DFT results

OFR2 run on indium tantalate (InTaO4) (space group C2/m) (remark: doubtful: it includes the strain energy of another functional's geometry) finished: formation energy = -2.4 eV per atom
MACE-MPA-0 (machine-learned potential) run on Ag8Al (space group I4/mmm) finished: formation energy = 0.0 eV per atom
rSCAN run on Zn4SeTe3 (space group P3m1) (remark: doubtful: it includes the strain energy of another functional's geometry) finished: formation energy = -0.6 eV per atom
PET-OMAD-S (machine-learned potential) run on Ca2Rh2SiGeN2 (space group P21/m) finished: formation energy = -1.0 eV per atom
DFT-HSE06 run on SrCaMg2Ag4 (space group Pmm2) (remark: doubtful: it includes the strain energy of another functional's geometry) finished: formation energy = -0.2 eV per atom
OFR2 run on Pd3AuSn (space group C2/c) (remark: doubtful: it includes the strain energy of another functional's geometry) finished: formation energy = -0.3 eV per atom
r2SCAN-L run on Hf2Nb3C2N3 (space group C2/m) (remark: doubtful: it includes the strain energy of another functional's geometry) finished: formation energy = -1.2 eV per atom
optB86b-vdW run on Ti6Ir7Al16 (space group Fm-3m) (remark: doubtful: it includes the strain energy of another functional's geometry) finished: formation energy = -0.8 eV per atom
MACE-MPA-0 (machine-learned potential) run on PdCu19 (space group P4/mmm) finished: formation energy = 0.0 eV per atom
PET-MAD-S 1.6 (machine-learned potential) run on Pt3Sb2 (space group Ibam) finished: formation energy = -0.4 eV per atom
BEEF-vdW run on Sc3Ru2Co (space group Cmmm) (remark: doubtful: it includes the strain energy of another functional's geometry) finished: formation energy = -0.5 eV per atom
DFT-HSE06 run on Ti3PN (space group Cmcm) (remark: doubtful: it includes the strain energy of another functional's geometry) finished: formation energy = -1.5 eV per atom
DFT-r2SCAN run on W2B2C (space group Imm2) finished: formation energy = 0.3 eV per atom
MS2 run on Rb2SSe2 (space group Cmc21) (remark: doubtful: it includes the strain energy of another functional's geometry) finished: formation energy = -0.9 eV per atom
MS1 run on Cs2CaCd2S4 (space group C2/m) (remark: doubtful: it includes the strain energy of another functional's geometry) finished: formation energy = -1.3 eV per atom
DFT-PBEsol run on RhNiAl2 (space group Fm-3m) finished: formation energy = -0.8 eV per atom
TM run on Cu2ZnSiSSe3 (space group Cm) (remark: doubtful: it includes the strain energy of another functional's geometry) finished: formation energy = -0.4 eV per atom
r2SCAN+SOC run on BeZn2SeTe2 (space group P3m1) (remark: doubtful: it includes the strain energy of another functional's geometry) finished: formation energy = -0.6 eV per atom
DFT-PBEsol run on PtAuAg2 (space group C2/m) finished: formation energy = 0.0 eV per atom
DFT (LDA) run on Ga7Te10 (space group R32) (remark: doubtful: it includes the strain energy of another functional's geometry) finished: formation energy = -0.3 eV per atom; vs observed: formation enthalpy = -958 kJ/mol (relying on a tabulated enthalpy of Ga₂Te₃, at 298 K, by the electromotive force method)
r2SCAN+D3(BJ) run on Hf2ZrNbS8 (space group Pm) finished: formation energy = -1.7 eV per atom
DFT-PBEsol run on Y2ScAlN4 (space group I-4) finished: formation energy = -1.5 eV per atom
DFT-HSE06 run on WNiAl (space group Cmmm) (remark: doubtful: it includes the strain energy of another functional's geometry) finished: formation energy = -0.1 eV per atom
MACE-MPA-0 (machine-learned potential) run on SrCaSO (space group I41md) finished: formation energy = -2.4 eV per atom